Simulation summary

Cr3RuAl4 (space group #123) was studied in r2SCAN+rVV10, where its mean atomic volume equals 13.9 Å^3/atom. Within PBEsol, YFeGe (space group #129) is found to have a mean atomic volume of 17.7 Å^3/atom. Within r2SCAN, Li14P2N6O3 (space group P-3) (-2.4% biaxial strain in the (0001) plane) is found to have a mean atomic volume of 8.4 Å^3/atom. Within PBEsol, MgNi2O3 (space group #12) (remark: doubtful: the cell isn't fully relaxed) is found to have a mean atomic volume of 9.0 Å^3/atom. triclinic Mg2V2O7 was studied in r2SCAN, where its mean atomic volume equals 12.0 Å^3/atom. In the lab, it shows a volume of 12.13 Å³/atom (diffraction). HfSnS4 (space group C2/m) (-3% biaxial strain in the (100) plane) was studied in HSE06+D3, where its mean atomic volume equals 22.3 Å^3/atom. ordered Ba0.5Sr0.5PtGe3 (space group #38) was studied in HSEsol, where its mean atomic volume equals 20.4 Å^3/atom. Within PBEsol, B2 MgO (external pressure of 12 GPa) is found to have a mean atomic volume of 8.5 Å^3/atom. When MgO (Fm-3m) at ambient pressure is measured, the volume is 9.35 Å³/atom (300 K, diffraction). Within r2SCAN, Co2PtPdNi4 (space group #25) is found to have a mean atomic volume of 11.9 Å^3/atom. Within SevenNet-l3i5 (machine-learned potential), GeCO4 (space group #82) is found to have a mean atomic volume of 11.4 Å^3/atom. Within rev-vdW-DF2, β-SnS (space group Cmcm) (-1.6% uniaxial strain along [010]) is found to have a mean atomic volume of 23.8 Å^3/atom. In the lab, unstrained SnS (Pnma) shows a volume of 24.31 Å³/atom (diffraction). Within WC, Zr5Zn4Al (space group #123) (remark: doubtful: it relaxed to a cell whose proportions differ from the given one's by over 8%) is found to have a mean atomic volume of 18.0 Å^3/atom. Within PBEsol, Cd3Hg4S3Se4 (space group R3m) is found to have a mean atomic volume of 21.6 Å^3/atom. Ti4RuFe3 (space group #139) (external pressure of 2 GPa) was studied in r2SCAN, where its mean atomic volume equals 13.1 Å^3/atom. ordered In0.5Al0.5Se (space group #122) (external pressure of 2 GPa) was studied in HSE06, where its mean atomic volume equals 26.1 Å^3/atom. Within r2SCAN, Pt2Ni9Ge (space group #139) (ordered I4/mmm structure with 56% unlike-atom pairs) is found to have a mean atomic volume of 11.6 Å^3/atom. Cs2AlGaC4O12 (space group P-1) was studied in r2SCAN, where its mean atomic volume equals 13.4 Å^3/atom. Within vdW-DF-C09, Ba2CdO3 (space group #139) is found to have a mean atomic volume of 18.4 Å^3/atom. Within HSE06, UPSe (space group #129) (+0.8% axial strain in the [001] direction) is found to have a mean atomic volume of 21.3 Å^3/atom. Experiment gives unstrained UPSe (P4/nmm) a volume of 21.30 Å³/atom (diffraction). Within r2SCAN+D3(BJ), CO2 (space group #205) (external pressure of 4 GPa) is found to have a mean atomic volume of 11.4 Å^3/atom. Measurements on CO2 (Pa-3) at ambient pressure find a volume of 14.82 Å³/atom (150 K, diffraction). Within PBEsol, ordered Sn0.2Si0.8 (space group #119) (+1% biaxial strain parallel to (001)) is found to have a mean atomic volume of 22.8 Å^3/atom. Within rSCAN, Ti2ZnGa (space group #123) (+3.6% biaxial strain parallel to (001)) is found to have a mean atomic volume of 15.6 Å^3/atom. Within PET-OMat-S (machine-learned potential), ordered Ge0.5Si3.5C (space group #44) is found to have a mean atomic volume of 15.9 Å^3/atom. Within r2SCAN, BaSnBi2 (space group Cmcm) (+2% biaxial strain in the (100) plane) is found to have a mean atomic volume of 35.7 Å^3/atom. PtAgCuAl (space group #47) was studied in PET-MAD-S 1.6 (machine-learned potential), where its mean atomic volume equals 14.4 Å^3/atom. CoNiRhSe4 (space group Cm) was studied in r2SCAN (remark: doubtful: the cells may be in different spin or electronic states, so their differences needn't come from the stated change), where its mean atomic volume equals 17.0 Å^3/atom. Mg4Sc5Ni (space group #123) (+1% axial strain in the [001] direction) was studied in r2SCAN+rVV10, where its mean atomic volume equals 21.8 Å^3/atom. Within OFR2, Si-V (initial symmetry P6/mmm) is found to have a mean atomic volume of 15.0 Å^3/atom. In the lab, Si (Fd-3m) shows a volume of 20.02 Å³/atom (300 K, diffraction). Within PBEsol, Mg2ScNi9 (space group #166) (+2% biaxial strain parallel to (0001)) is found to have a mean atomic volume of 12.8 Å^3/atom. Ta4VPd (space group Amm2) was studied in r2SCAN, where its mean atomic volume equals 16.7 Å^3/atom. Within MACE-MPA-0 (machine-learned potential), CrRuIr2 (space group P4/mmm) is found to have a mean atomic volume of 13.9 Å^3/atom. Within HSE12s, PuIr3B2 (space group P6/mmm) (+1.6% biaxial strain in the (0001) plane) is found to have a mean atomic volume of 13.6 Å^3/atom.